Within r2SCAN, quasi-harmonic to first order, Mn3AlC in Pm-3m, cubic is found to have a r²SCAN orientation-averaged coefficient of linear thermal expansion at room temperature of 8.4 ppm/K, a mean linear CTE (300–1000 K, r2SCAN) of 9.5 ppm/K, a mode-averaged Grüneisen parameter at room temperature calculated with the r²SCAN functional of 1.02 and a constant-volume thermal pressure coefficient at room temperature from the r2SCAN functional of 2.87 MPa/K.
Within r2SCAN+U, Mg2Co3O8 in P-1, triclinic is found to have a magnetic moment of 0.00 Bohr magnetons per atom.
Pr4GaSe3 in R-3m, rhombohedral (spin-orbit: if heavy) was studied in anisotropic Eliashberg theory in r2SCAN, where its anisotropic Eliashberg T_c (r2SCAN, with any spin-orbit correction) equals 1.3 K.
BeAl2SiN4 in I-42m, tetragonal was studied in DFT-r2SCAN, where its formation energy equals -1.47 eV atom⁻¹.
La4O4Se3 in Amm2, orthorhombic was studied in an optimally tuned hybrid with spin-orbit coupling, where its calculated bandgap energy equals 2.56 eV. Experimentally, La4O4Se3 (Amm2) has a band gap of 1.9 eV (powder, diffuse reflectance).
Within DFT-r2SCAN, Sc6SbSe5 in C2/m, monoclinic is found to have a lowest Drude plasma frequency in any crystal direction of 3.50 eV, a largest plasma energy ħω_p along any direction of 4.16 eV, a plasma frequency ω_p along a of 4.03 eV, a plasma frequency ω_p along b of 4.16 eV, an unscreened plasma frequency along c of 3.51 eV and a square root of the Fermi-surface average of v_F² of 4.80 10⁵ m/s.
ZrPd2P2 in P-3m1, trigonal was studied in DFT-r2SCAN, where its 300 K resistivity of 8-nm-wide square nanowires from r2SCAN, corrected for spin-orbit interaction where applicable equals 30.8 μΩ-cm, its Drude relaxation time at room temperature (r2SCAN, with any spin-orbit correction) equals 6.2 fs, its r2SCAN Ziman electron-phonon resistivity at 77 K, SOC-corrected where applicable equals 3.55 μΩ-cm, its plasma frequency ω_p (r²SCAN, with any spin-orbit correction) equals 5.78 eV, its phonon-limited (1/ρ)(dρ/dT) at room temperature equals 0.372 % per K and its ratio of worst-direction to best-direction resistivity in r2SCAN, after any SOC correction equals 1.19.
Within DFT-HSE06, BaW2O6 in C2/m is found to have a high-frequency dielectric constant ε_∞ of 4.30, a min ω_opt(Γ) of 82 1/cm and an ω_max(Γ) with LO–TO splitting of 819 1/cm.
Fe13Pt3 in Amm2, orthorhombic was studied in DFT-r2SCAN, where its cell volume per atom equals 12.7 Å³ per atom.
Within DFT-r2SCAN, Si2(CN2)N2 in C2 (no spin) is found to have a D_calc of 2.28 g/cm3 and a cohesive energy E_c of 5.93 eV atom⁻¹.
MoP2 in Cmc21 was studied in r2SCAN with the coupling to phonons, where its γ (r2SCAN, with SOC correction if any) equals 1.43 mJ/(mol K²).
Within DFT-r2SCAN, BaBe2N2 in I4/mcm, tetragonal is found to have a Debye average elastic wave velocity (v_m) of 3.99 km/s, a maximum speed of sound in any direction of 8.53 km/s, a lowest elastic wave velocity along any direction of 2.96 km/s, an acoustic impedance Z (polycrystal) of 29.3 MRayl and an amorphous limit of the lattice thermal conductivity at room temperature from the Cahill model of 1.15 W/m-K.
herzenbergite (tin monosulfide) (carriers: holes, per-atom: 0.1) was studied in DFT-r2SCAN, where its superconducting T_c at 0.1 holes/atom (r2SCAN) equals 12.7 K, its r2SCAN-based critical temperature for superconductivity in anisotropic theory under p-type doping of 0.1 holes per atom equals 14.1 K, its λ (r2SCAN, 0.1 holes/atom) equals 1.26 and its ω_log (r2SCAN, 0.1 holes/atom) equals 11.0 meV.
Within r2SCAN+rVV10, HfPt8 in I4/mmm, tetragonal is found to have a cell volume per atom of 15.5 Å³ per atom.
The (110) facet of Mg4Te3Se in Pmn2_1, orthorhombic was studied in r2SCAN+rVV10, where its γ_surf equals 0.46 J/m².
ZnGaPS in R3m (temperature: 300) was studied in DFT-PBEsol, where its phonon contribution to the thermal conductivity along c at room temperature (Peierls–Boltzmann equation, GGA-PBEsol) equals 35.52 W/m-K.